Calculated properties

HfSi (Cmmm) (on the lattice of NbSi) was studied in r²SCAN, where its average DOS within approximately ±0.2 eV of the Fermi level equals 0.425 states/eV per atom and its average v_F equals 5.616 10⁵ m/s.
Ti3Hf2C2N3 (R3m) (+1.2% (0001) biaxial strain) was studied in GGA-PBE, where its average DOS within approximately ±0.2 eV of the Fermi level equals 0.285 states/eV per atom, its energy relative to the unstrained structure equals 5.117 meV atom⁻¹ and its average in-plane stress (tensile positive) equals 6.410 GPa.
Within GGA-PBEsol, CdPdO2 (P4/mmm) is found to have an average DOS within approximately ±0.2 eV of the Fermi level of 0.449 states/eV per atom, an average v_F of 3.530 10⁵ m/s, a Voigt–Reuss–Hill shear modulus of 31.40 GPa, a polycrystalline Young's modulus (Hill) of 88.06 GPa, an elastic constant C11 of 316.8 GPa and an elastic constant C12 of 201.3 GPa.
rock-salt InSe (Fm-3m) was studied in r²SCAN, where its average DOS within approximately ±0.2 eV of the Fermi level equals 0.483 states/eV per atom, its average v_F equals 8.456 10⁵ m/s, its Voigt–Reuss–Hill shear modulus equals 12.33 GPa, its polycrystalline Young's modulus (Hill) equals 34.54 GPa, its elastic constant C11 equals 68.74 GPa and its elastic constant C12 equals 52.27 GPa.
TiNiSi2 (P4/mmm) (+1.5% (010) biaxial strain) was studied in GGA-PBEsol, where its average DOS within approximately ±0.2 eV of the Fermi level equals 0.515 states/eV per atom and its average v_F equals 4.162 10⁵ m/s.
WMoN (P2/m) ([010], [100] shear strain component = +4.5%) was studied in LAK, where its average DOS within approximately ±0.2 eV of the Fermi level equals 0.532 states/eV per atom.
Within GGA-PBE, Mo2Co3Ni3 (P4mm) (using the Fe2Co3Ni3 cell parameters) is found to have an average DOS within approximately ±0.2 eV of the Fermi level of 1.140 states/eV per atom.
SiSn (Cm) (-1.5% (001) biaxial strain) was studied in r²SCAN, where its average DOS within approximately ±0.2 eV of the Fermi level equals 0.037 states/eV per atom, its energy relative to the unstrained structure equals 4.879 meV atom⁻¹ and its average in-plane stress (tensile positive) equals -1.952 GPa.
Within r2SCAN+D3(BJ), WReS4 (Cm) is found to have an average DOS within approximately ±0.2 eV of the Fermi level of 0.450 states/eV per atom.
Within PBE+D3(BJ), In3Sn2 (Fmmm) (+2.4% (001) biaxial strain) is found to have an average DOS within approximately ±0.2 eV of the Fermi level of 0.506 states/eV per atom.
Within LDA, Zn2SmNd (Fm-3m) is found to have an average DOS within approximately ±0.2 eV of the Fermi level of 4.680 states/eV per atom, an average v_F of 0.654 10⁵ m/s, an electron spin polarization in an energy window around E_F of 86.96 % and a maximum site-projected spin moment of 6.030 μB.
Zr2CN (R-3m) (+3% (0001) biaxial strain) was studied in WC, where its average DOS within approximately ±0.2 eV of the Fermi level equals 0.269 states/eV per atom and its average v_F equals 7.698 10⁵ m/s.
Within AM05, Pt3PdGeSi3 (Pm) is found to have an average DOS within approximately ±0.2 eV of the Fermi level of 0.237 states/eV per atom.
Re (P63/mmc) (+3% uniaxial strain along [0001], other dimensions held) was studied in r²SCAN, where its average DOS within approximately ±0.2 eV of the Fermi level equals 0.675 states/eV per atom, its average v_F equals 5.800 10⁵ m/s, its energy relative to the unstrained structure equals 27.79 meV atom⁻¹ and its uniaxial stress σ (positive in tension) equals 19.45 GPa.
InAl5 (P2/m) (using the CdAl5 cell parameters) was studied in PBE+D3 (remark: doubtful: the k-mesh, or the interpolation on it, may be too coarse), where its average DOS within approximately ±0.2 eV of the Fermi level equals 0.369 states/eV per atom.
Within GGA-PBE, PdAgSn2Al2 (P-6m2) is found to have an average DOS within approximately ±0.2 eV of the Fermi level of 0.337 states/eV per atom.
CuAl (P3m1) was studied in optB86b-vdW, where its average DOS within approximately ±0.2 eV of the Fermi level equals 0.295 states/eV per atom.
Within GGA-PBE, ZrTa2Si6 (C222) is found to have an average DOS within approximately ±0.2 eV of the Fermi level of 0.228 states/eV per atom.
ZnSnS2 (P4/nmm) (pressurized to 2 GPa) was studied in r2SCAN+SOC, where its average DOS within approximately ±0.2 eV of the Fermi level equals 0.166 states/eV per atom.
NbVC (P4/nmm) was studied in LAK, where its average DOS within approximately ±0.2 eV of the Fermi level equals 0.388 states/eV per atom.
YNbSe2Te2 (P-6m2) was studied in LDA, where its average DOS within approximately ±0.2 eV of the Fermi level equals 0.961 states/eV per atom.
B2 NiMn (Pm-3m) (+1.5% shear strain between [001] and [110]) was studied in LDA, where its average DOS within approximately ±0.2 eV of the Fermi level equals 1.086 states/eV per atom, its electron spin polarization in an energy window around E_F equals -32.63 %, its maximum site-projected spin moment equals 3.207 μB, its energy relative to the unstrained structure equals 0.974 meV atom⁻¹ and its shearing stress equals 1.817 GPa.
hexagonal NiS was studied in GGA-PBE, where its average DOS within approximately ±0.2 eV of the Fermi level equals 0.673 states/eV per atom, its average v_F equals 3.272 10⁵ m/s, its isotropically averaged Drude plasma energy equals 4.465 eV, its basal-plane Drude plasma energy ħω_p equals 3.830 eV, its unscreened plasma frequency along c equals 5.519 eV and its directionally averaged resistivity–mean free path product equals 11.16 10⁻¹⁶ Ω m².
CrSSe (P2/m) was studied in rev-vdW-DF2 (remark: doubtful), where its average DOS within approximately ±0.2 eV of the Fermi level equals 0.596 states/eV per atom.
KLaRu2O6 (P4/mmm) (-1% biaxial strain in the (100) plane) was studied in GGA-PBEsol, where its average DOS within approximately ±0.2 eV of the Fermi level equals 0.628 states/eV per atom, its energy relative to the unstrained structure equals 2.961 meV atom⁻¹ and its average in-plane stress (tensile positive) equals -3.880 GPa.
Pd4Pt2Si3 (Amm2) (using the Pd4Ni2Si3 cell parameters) was studied in GGA-PBE, where its average DOS within approximately ±0.2 eV of the Fermi level equals 0.172 states/eV per atom.
Cr3MoN2 (Imm2) was studied in GGA-PBE, where its average DOS within approximately ±0.2 eV of the Fermi level equals 0.771 states/eV per atom.
A two-dimensional (2D) nanosheet of NbW3S8 (-1.2% uniaxial strain along the shortest lattice vector) was studied in GFN1-xTB (tight binding), where its average DOS within approximately ±0.2 eV of the Fermi level equals 0.511 states/eV per atom, its energy relative to the unstrained structure equals 1.380 meV atom⁻¹ and its uniaxial stress (tension positive) equals -1.173 N/m.
Within r²SCAN, TaC (F-43m) is found to have an average DOS within approximately ±0.2 eV of the Fermi level of 0.320 states/eV per atom, an average v_F of 7.589 10⁵ m/s, a Voigt–Reuss–Hill shear modulus of 91.81 GPa, a polycrystalline Young's modulus (Hill) of 244.0 GPa, an elastic constant C11 of 349.7 GPa and an elastic constant C12 of 181.1 GPa. As measured, TaC (B1, Fm-3m) has a shear modulus of 220 GPa (300 K). As measured, TaC (Fm-3m) has a Young's modulus of 537 GPa (room-temperature experiment of Brown et al. 1966).
Within GGA-PBE, TaGeC2 (P63mc) (using the TaSiC2 cell parameters) (remark: doubtful) is found to have an average DOS within approximately ±0.2 eV of the Fermi level of 0.325 states/eV per atom.
SnGe (I-4m2) was studied in GGA-PBE, where its average DOS within approximately ±0.2 eV of the Fermi level equals 0.428 states/eV per atom and its average v_F equals 12.52 10⁵ m/s.
body-centered cubic V (pressurized to 7.5 GPa) was studied in GGA-PBE, where its average DOS within approximately ±0.2 eV of the Fermi level equals 1.714 states/eV per atom and its average v_F equals 4.084 10⁵ m/s.